First-principles data

Compound & Symmetry & Case & Functional & Remark & Result & expt. \\
\hline
Ba10CaLa & I4/mmm & +2% biaxial strain in the (100) plane & r2SCAN+SOC & - & average DOS within approximately ±0.4 eV of the Fermi level 1.500 states/eV per atom; elastic strain energy 3.275 meV/atom; average in-plane stress (tensile positive) 0.403 GPa & - \\
BaRh2GeAs & No. 42 & - & PBEsol & - & average DOS within approximately ±0.4 eV of the Fermi level 0.497 states/eV per atom & - \\
Ag2HPS4 & No. 1 & - & PET-MAD-S 1.6 (machine-learned potential) & - & bulk modulus B0 24 GPa & - \\
Sc2RuIn & No. 123 & at 6 GPa & r2SCAN & - & unit-cell edge length a 3.260 Å; lattice parameter c 6.901 Å; ρ_calc 6.925 g/cm³; average nearest-neighbor distance 2.813 Å; shortest Ru nearest-neighbour distance 2.741 Å; largest Ru–ligand distance in the first coordination shell 2.741 Å & Sc2RuIn (P4/mmm) at ambient pressure: a = 3.303, c = 7.052 Å (293 K, diffraction) \\
BaAu2P4 & No. 70 & +1% (010) biaxial strain & GLLB-SC & - & calculated energy gap 0.7 eV & - \\
VS & Pnma & +2.25% shear strain between [001] and [100] & PBEsol & - & average DOS within approximately ±0.2 eV of the Fermi level 0.899 states/eV per atom; elastic strain energy 3.075 meV/atom; σ_shear 3.351 GPa & - \\
ScIn2S4Br & No. 12 & - & PET-MAD-S 1.6 (machine-learned potential) & - & lowest optical phonon frequency at Γ (imaginary shown as negative) -118.0 1/cm & - \\
Ti3AuN & No. 221 & +3% (001) biaxial strain & PBEsol & - & volume per atom 14 Å^3/atom & - \\
MnCo2Zn4 & No. 166 & constrained to the MnCo2Al4 lattice & BLYP & - & magnetic moment per atom 0.6 Bohr magnetons per atom & - \\
Ba2InSn3 & No. 8 & - & BEEF-vdW & doubtful: it includes the strain energy of another functional's geometry & formation energy from the elements -0.5 eV/atom & - \\
Zr5NbN6 & No. 187 & - & AM05 & - & formation energy from the elements -1.7 eV/atom & - \\
AuGaTe2 & No. 1 & - & r2SCAN+D3(BJ)-ATM & - & calculated minimum vertical band gap 0.996 eV & - \\
SnGeSeTe & No. 160 & - & PBEsol & - & formation energy from the elements -0.3 eV/atom & - \\
Ag4TeS7 & P1 & +1.2% biaxial strain in the (001) plane & PET-OMat-S (machine-learned potential) & - & volume per atom 24 Å^3/atom & - \\
RuSi2 & No. 123 & - & r2SCAN & - & average DOS within approximately ±0.2 eV of the Fermi level 0.267 states/eV per atom; Fermi velocity averaged over the Fermi surface 4.406 10⁵ m/s & - \\
VCoGe & No. 194 & - & HSE06 & - & calculated energy gap 0.0 eV & - \\